Formula	Symmetry	Case	Functional	Bulk modulus B_0 [GPa]	measured
TiNi2Ga	P4/mmm, No. 123	-	HSEsol	177	-
Zr7Te	Fm-3m, No. 225	-	DFT (PBEsol)	102	-
Ag4Bi	C2/m, No. 12	in the Ag4Sn lattice	r2SCAN meta-GGA	120	-
Ti2S	P63/mmc	on the lattice of Ti2Se	r2SCAN meta-GGA	91	-
1T-NbS2	P-3m1, No. 164	-	GFN1-xTB (tight binding)	80	NbS2 (3-layer polytype, R3m): bulk modulus 57 GPa (powder X-ray diffraction in a diamond anvil cell to 14 GPa)
hcp Ru	P63/mmc	-	DFT (PBEsol)	350	bulk modulus 320.8 GPa (298 K, isothermal)
Sr2RhCdN	P4/mmm, No. 123	-	WC	76	-
NbWSi2C4	P3m1	-	PET-OMAD-S (machine-learned potential)	213	-